Calculated properties

According to r²SCAN, InS (C2/m) has a mean electron mass of 0.30 m_e. As measured, InS (orthorhombic, Pnnm) has an electron mass of 0.4 m_e. According to r2SCAN+rVV10, KNaTe (#129) has a density of 3.07 g/cm³, an energy above competing phases of 12 meV/atom and a cohesive energy of 2.71 eV/atom. At the PBEsol level, KNaSc2O4 (R-3m) shows a density of 3.59 g/cm³. According to at 0 K, r2SCAN+rVV10, K2NbO3Cl (#39) has a largest clamped Pockels coefficient r of 55.39 pm/V, a largest clamped n³r of 421.0 pm/V and a clamped n³r over the permittivity along the field in the best direction of 14.50 pm/V. At the HSE06 level, RbB2F7 (#5) shows a calculated band gap of 10.4 eV. At the r²SCAN level, WNiB2 (#62) shows a density of 12.03 g/cm³, an energy above competing phases of 33 meV/atom and a states at Fermi level of 0.22 per eV per atom. According to r²SCAN, NH4B9N9(BF3)(B2F7) (P1) has an energy above competing phases of 17 meV/atom. According to r2SCAN, from the optical spectrum, MgHgIn (I4mm) (wavelength: 260, thickness: 10) has a plasma energy of the free electrons of 7.50 eV. According to r2SCAN+rVV10, Cs2SrI4 (#139) has a net moment of 0.0 μB/atom. According to r²SCAN, Rb2W4O13 (#168) (without spin polarization) has a volume of 15 Å³/atom. At the r²SCAN level, TlHF2 (#140) shows an electronic permittivity by r2SCAN of 2.94. According to r2SCAN, from the optical spectrum, PdAsS (Pmn21) has a plasma energy of the free electrons of 4.01 eV. According to r2SCAN+rVV10 with independent particles and HSE06's gap, where absorption reaches 1 per μm, WOSCl (C2) (gap: HSE06, wavelength: 589, thickness: 500) (remark: by direct transitions alone, 0.94 eV above the indirect gap) has a photon energy at which absorption reaches 1 per μm of 2.56 eV. At the HSE06 level, Rb2AuGaF6 (I4/mmm) shows an energy of formation of -2.4 eV/atom. According to HSE06, KAg3Se2 (#164) has a calculated band gap of 2.4 eV. When KAg3Se2 (C2/m) is measured, the band gap is 1.0 eV (powder, UV-vis spectroscopy). According to r2SCAN+rVV10, PdGa5 (I4/mcm) has a net moment of 0.0 μB/atom. At the r²SCAN level, ZrSbAs (#129) shows an energy of formation of -0.6 eV/atom. According to r²SCAN, ZnFeInO4 (#160) has a net moment of 0.0 μB/atom. According to r²SCAN, CH2N2 (Fdd2) has a largest coupling of a longitudinal thickness vibration of 12.5 %, a largest longitudinal piezoelectric strain coefficient of 5.4 pC/N, a largest longitudinal piezoelectric stress coefficient of 1.95 C/m², a largest longitudinal piezoelectric voltage coefficient of 63.8 mV m/N, a hydrostatic piezoelectric coefficient of 3.4 pC/N and a largest piezoelectric shear coefficient of 11.4 pC/N. At the r2SCAN, of the electrons alone, at long wavelengths level, Lu2CdTe4 (#227) shows a birefringence of 0.000 and a refractive index of 2.875. According to PBEsol, from the optical spectrum, Ti2O3 (#115) (wavelength: 633, thickness: 10) has a plasma energy of the free electrons of 2.61 eV. At the r²SCAN level, Zn3BeTe4 (#121) shows a density-of-states mass of the electrons of 0.409 mₑ, an electron mass in the lightest direction of 0.22 mₑ, an electron mass in the heaviest direction of 0.23 mₑ, an electrons' distance to the next band at their edge of 0.26 eV, a density-of-states mass of the holes of 1.233 mₑ and a hole mass in the lightest direction of 0.493 mₑ. At the r²SCAN level, ThSnAs (#129) shows an energy of formation of -1.0 eV/atom. At the r²SCAN level, TiGeSi (Cmcm) shows a density of 5.43 g/cm³, a cohesive energy of 4.89 eV/atom and a states at Fermi level of 0.228 per eV per atom.